Simulation summary

According to PBE+rVV10L, aluminum niobate (space group Pmn21) has a hole mass (harmonic mean over directions) of 0.990 m_e.
According to r2SCAN, SiGe (space group P63/mmc) (remark: doubtful: it includes the strain energy of another functional's geometry) has a formation energy of 0.48 eV/atom.
According to MACE-MPA-0 (machine-learned potential), ordered CuGa0.5In0.5O2 (space group P-3m1) has a volume of 12.9 Å³/atom.
At the GW (G0W0@PBE) level, lanthanum tantalate (space group P-4m2) shows a calculated smallest direct gap of 3.941 eV.
According to MACE-MPA-0 (machine-learned potential), Mg2Hg2S3Se (space group R3m) (remark: without LO-TO splitting) has a highest zone-center phonon of 348 cm-1.
At the vdW-DF-cx level, L21 LuCu2In (remark: without LO-TO splitting) shows a highest zone-center phonon of 178 cm-1.
At the PBE+D2 level, hexagonal FeTe (space group P63/mmc) shows a volume of 18.3 Å³/atom. As measured, it has a volume of 17.67 Å³/atom (diffraction).
According to GW (G0W0@PBE), Li3Sb (space group Fm-3m) has a calculated band gap of 1.32 eV. As measured, it has a band gap of 1.25 eV (β).
At the PBEsol level, ordered Ga0.25Al0.75S (space group I-42m) (P = 5 GPa) shows a calculated band gap of 0.00 eV.
At the PET-OMat-S (machine-learned potential) level, PbGe7 (space group Pmm2) (remark: without LO-TO splitting) shows a highest zone-center phonon of 264 cm-1.
At the r2SCAN+rVV10 level, yttrium monochloride (space group Pm-3m) shows a calculated band gap of 0.00 eV.
At the PBE level, NiAs-type manganese selenide (+0.5% axial strain in the [1-100] direction) (remark: without LO-TO splitting) shows a highest zone-center phonon of 194 cm-1.